{"compound": "WRu2Ga", "space_group": "P4/mmm", "method": "r²SCAN-L", "calculated bandgap [eV]": 0.00}
{"compound": "Mg4Sn3GeN8", "space_group": "P1", "method": "DFT (r2SCAN)", "m_e* [m0]": 0.20}
{"compound": "Sn3PdAgAu7", "space_group": "No. 44", "method": "HISS", "calculated bandgap [eV]": 0.00}
{"compound": "MoPO4", "space_group": "No. 63", "system": "at a pressure of 15 GPa", "method": "PBEsol+DMFT", "remark": "not the ground state", "maximum dynamically screened moment of a d shell in the paramagnetic state [μB]": 2.832, "maximum instantaneous local moment of a d shell [μB]": 2.985}
{"compound": "NiSrSi2", "space_group": "No. 63", "method": "DFT (r2SCAN)", "D(E) averaged from about 0.2 eV below to about 0.2 eV above E_F [states/eV per atom]": 0.445}
{"compound": "Sn4CoMn3Y2", "space_group": "No. 115", "method": "DFT (r2SCAN)", "E_form [eV/atom]": -0.32}
{"compound": "C26H8Br2F14N2O4", "space_group": "No. 2", "system": "at a pressure of 1 GPa", "method": "rVV10", "calculated bandgap [eV]": 1.71}
{"compound": "InRhIrTi", "space_group": "No. 119", "method": "OFR2", "remark": "doubtful: it includes the strain energy of another functional's geometry", "E_form [eV/atom]": -0.68}
{"compound": "MgPb5Se3Te3", "space_group": "No. 156", "system": "(11-20) plane strained biaxially by -1.5%", "method": "DFT (PBEsol)", "volume [Å3/atom]": 28.8}
{"compound": "Au5PtCoFe", "space_group": "No. 25", "method": "PET-OMat-S (machine-learned potential)", "bulk modulus B_0 [GPa]": 148}
{"compound": "Te", "space_group": "R-3", "system": "at 1 GPa", "method": "DFT (LDA)", "volume [Å3/atom]": 31.1, "measured": "Te (P3121) at ambient pressure: volume = 33.99 Å³/atom (diffraction)"}
{"compound": "WZr6Sb2", "space_group": "No. 189", "method": "DFT (r2SCAN)", "single-crystal elastic constant C33 [GPa]": 155.1, "single-crystal elastic constant C44 [GPa]": 71.37, "Poisson's ratio (Hill)": 0.344, "longitudinal sound velocity v_l (polycrystalline) [km s⁻¹]": 4.578, "speed of sound (shear waves, polycrystal) [km s⁻¹]": 2.235, "θ_D from the mean sound velocity [K]": 266.1}
{"compound": "NiIrFeV", "space_group": "No. 47", "system": "(001) plane strained biaxially by -0.5%", "method": "DFT (r2SCAN)", "remark": "doubtful", "net magnetization [μ_B/atom]": 0.43}
{"compound": "PtNi5Ir4", "space_group": "No. 38", "method": "DFT (r2SCAN)", "D(E) averaged from about 0.2 eV below to about 0.2 eV above E_F [states/eV per atom]": 1.170, "spin polarization near E_F [%]": -16.32, "maximum atom-resolved spin moment [μB]": 0.750}
{"compound": "La4Cd4SiGe3", "space_group": "C2", "method": "DFT (PBEsol)", "D(E) averaged from about 0.4 eV below to about 0.4 eV above E_F [states/eV per atom]": 0.557, "modulus of rigidity (Hill average) [GPa]": 39.58, "VRH-averaged elastic modulus E [GPa]": 100.0, "Poisson's ratio (Hill)": 0.264, "longitudinal sound velocity v_l (polycrystalline) [km s⁻¹]": 4.202, "speed of sound (shear waves, polycrystal) [km s⁻¹]": 2.381}
{"compound": "Mn5PtCoFe", "space_group": "No. 25", "system": "same cell size and shape as FeCoPtNi5", "method": "AM05", "remark": "doubtful", "D(E) averaged from about 0.2 eV below to about 0.2 eV above E_F [states/eV per atom]": 1.322, "spin polarization near E_F [%]": 7.80, "maximum atom-resolved spin moment [μB]": 1.568}